Formula; Symmetry; Functional; Average volume per atom [A^3/atom]; measured
AgCo3Nb2; Ama2; DFT-PBEsol; 13.6; -
Ag3Au3In2; P3m1; PET-OMat-S (machine-learned potential); 19.9; -
Co2MgAl; I4/mmm; r2SCAN+rVV10; 12.0; -
AgBiSn; I4mm; DFT-PBEsol; 24.4; -
CuPt2Ru5Zn2; C2; PET-OMAD-S (machine-learned potential); 13.5; -
Cu4NaS4; P-3m1; DFT-r2SCAN; 16.7; -
SnGeS3; P21/c; r2SCAN+rVV10; 24.4; volume = 24.47 Å³/atom (diffraction)
Cl4NaOTa; C2/m; HSE06+D3; 23.3; -
La5S4Tl; I4/m; DFT-PBEsol; 26.3; -
gallium selenide; Fm-3m; GAM; 23.5; GaSe (P63/mmc): volume = 24.13 Å³/atom (diffraction)
Co2NiSi2; Pmma; MACE-MPA-0 (machine-learned potential); 11.6; -
CoPtNi4; Cmmm; DFT-r2SCAN; 11.5; -
Hf3Ti3Ni4Zn2; I4/mmm; PET-OMat-S (machine-learned potential); 15.5; -
CuLi5O4; C2/m; DFT-PBEsol; 9.4; -
N3NbTiZr; C2/c; DFT-PBEsol; 10.6; -
ordered Hf0.75Zr0.25Se2; P1; WC; 22.2; -
S3Te4Zn7; Imm2; DFT-r2SCAN; 24.4; -
PtSn2; P21/c; PET-OMAD-S (machine-learned potential); 22.6; PtSn2 (Fm-3m): volume = 22.25 Å³/atom (diffraction)
BaSr4Nb4O15; P3m1; DFT-PBEsol; 13.4; -
Mn3Ta2V; P63/mmc; DFT-PBEsol; 13.2; -
H6IrK2Na; Fm-3m; DFT-HSE06; 13.0; -
D023 zirconium trialuminide; -; DFT-r2SCAN; 17.2; volume = 17.26 Å³/atom (diffraction)
Cd5O6Zn; P31m; DFT-PBEsol; 15.3; -
Al3LiNi3Sc3Zn2; Imm2; DFT-PBEsol; 14.3; -